Q: What does MACE-MPA-0 (machine-learned potential) give for MoCrSiGe (space group P2_1)?
A: The atomic volume is 14 Å³ per atom.

Task: estimate the r2SCAN+rVV10 result for Ga3Sc2AlPN5 (space group P3) (remark: doubtful: it includes the strain energy of another functional's geometry).
Answer: energy relative to the composition-weighted average of Ga3Sc2AlN6 and Ga3Sc2AlP6 in their P31m forms -31.49 meV per atom

Q: What does r2SCAN meta-GGA give for a neutral vacancy on the Sn sublattice (VSn) in ZnSnO3 (space group R32) (supercell size: 40 atoms)?
A: The mean outward relaxation of the nearest neighbours around the defect is 0.170 Å and the displacement d_max of the most displaced host atom is 0.296 Å.

Task: estimate the r2SCAN meta-GGA result for HfTi2N3 (space group I4/mmm).
Answer: density of electronic states g(E) within roughly 0.2 eV on either side of the Fermi level 0.355 states/eV per atom

Q: What does DFT-LDA give for C40 TaSi2 (space group P6_422) (remark: doubtful: it includes the strain energy of another functional's geometry)?
A: The ΔE_f is -0.6 eV/atom.
Experiment gives TaSi2 (P6422) a formation enthalpy of -28 kcal/mol, or -0.405 eV/atom (C40).

Task: estimate the DFT (PBE) result for CdIn6As4Sb3 (space group P1) (dopants far apart).
Answer: pair interaction energy E_int (negative values indicate attraction) 0.079 eV

Task: estimate the DFT (PBE) result for the (11-20) surface of CdMgTe2 (space group P3m1) (4.6 Å film).
Answer: electron affinity χ 3.3 eV

Task: estimate the DFT (PBE) result for the (100) Mg5S3Te2 surface (space group I-4m2) (6.4 Å thick film).
Answer: ionisation energy 5.2 eV

Task: estimate the CHGNet 0.3.0 (machine-learned potential) result for the (11-20) surface of 2H-LiNbS2 (space group P63/mmc) (8.3 Å film).
Answer: surface energy σ 0.8 J m⁻²

Task: estimate the DFT (PBE) result for the (11-20) surface of ScAlO3 (space group R3c) (10.1 Å film) (remark: doubtful: it includes the strain energy of another functional's geometry).
Answer: surface energy σ 1.5 J m⁻²

Task: estimate the r2SCAN meta-GGA result for cubic AlP (remark: doubtful: it includes the strain energy of another functional's geometry).
Answer: ΔE_f -0.7 eV/atom
When it is measured, the formation enthalpy is -166.5 kJ/mol (single crystal, 298 K).

Task: estimate the DFT (PBEsol) result for a neutral vacancy on the S sublattice (VS) (next to 5 Pb and 1 Sn) in Pb3SnS4 (space group P4/mmm) (supercell size: 32 atoms).
Answer: calculated energy gap between occupied and unoccupied states 0.000 eV

Q: What does r2SCAN meta-GGA give for S-site As (AsS) (site 1 of 5) in a sheet of Hf2Zr3S10 (with 5% arsenic)?
A: The vacuum work function is 6.3 eV.

Q: What does DFT-LDA give for HfZrO2STe (space group P2_1)?
A: The reciprocal of the direction-averaged inverse hole effective mass is 0.560 m_e and the energy relative to the composition-weighted average of Zr2O2STe and Hf2O2STe in their P21 forms is -0.104 meV per atom.

Q: What does DFT-LDA give for Co-site Pd (PdCo) in cubic Laves phase TiCo2 (1/16 substitution) (remark: doubtful: it includes the strain energy of another functional's geometry)?
A: The substitution energy E_sub is 0.6 eV.

Task: estimate the PET-MAD-S 1.6 (machine-learned potential) result for Zr3Ga2 (space group P4/mbm).
Answer: atomic volume 20 Å³ per atom
When it is measured, the volume is 19.94 Å³/atom (diffraction).